compound	space group	case	method	atomic volume [A^3/atom]	experiment
La₂NiSnO₆	P2₁/c	(001) in-plane biaxial strain of +1.5%	PBE	13	-
PdNi₃	C2/m	under uniaxial strain of +2.4% in the [001] direction	MACE-MPA-0 (machine-learned potential)	12	-
NaRbAu₂	Fm3̄m	-	r2SCAN+rVV10	28	-
MoW₂NbC₄	Pmm2	external pressure of 5 GPa	PBEsol	10	-
MgCdZn₂S₄	P3m1	-	LDA	21	-
PtCu	P6̄m2	-	PW91	14	-
AgNiCu2Al4	Pmmm	-	PET-OMat-S (machine-learned potential)	14	-
Se	C2/m	-	LDA	22	Se (P21/c): volume = 30.28 Å³/atom (diffraction)
Pb₅Sn₅S₆Te₄	Cm	(100) in-plane biaxial strain of -2.4%	PBE	29	-
Ho₂GdOsNi	C2/m	-	PBE+U	23	-
SnPbSe₂	R3̄m	(101̄0) in-plane biaxial strain of -1.2%	PET-MAD-S 1.6 (machine-learned potential)	28	-
Ga₂PAs	Pmc2₁	under uniaxial strain of +3.6% in the [010] direction	GFN1-xTB (tight binding)	24	-
Hf2GeSi3	C2	-	PET-OMat-S (machine-learned potential)	17	-
ZrTiO₄	P4̄m2	-	PET-OMAD-S+D3(BJ) (machine-learned potential)	10	-
Cd₃Ga₂O₆	R3m	-	MACE-MPA-0 (machine-learned potential)	14	-
Al2TaNbO8	Cm	-	PET-OMat-S (machine-learned potential)	12	-
Pb₂ZrSnO₆	P4mm	-	PBEsol	14	-
IrCoGeSi	P21	-1.5% uniaxial strain along [100]	PET-OMat-S (machine-learned potential)	13	-
Ti₂CdC₂	P4mm	external pressure of 10 GPa	PBE	15	-
YNiC2	Amm2	-2% biaxial strain in the (001) plane	PET-OMAD-S (machine-learned potential)	12	-
Pd₂Mg₃	P3̄m1	-	PET-MAD-S 1.6 (machine-learned potential)	19	-
GeSi₃O₈	P2/m	-	PBEsol+U	8	-
TiO₂(B)	C2/m	(001) in-plane biaxial strain of -3%	LDA	11	unstrained TiO2 (P42/mnm): volume = 10.41 Å³/atom (diffraction)
La	Im-3m	-	PBEsol	35	La (Fm-3m): volume = 37.13 Å³/atom (diffraction)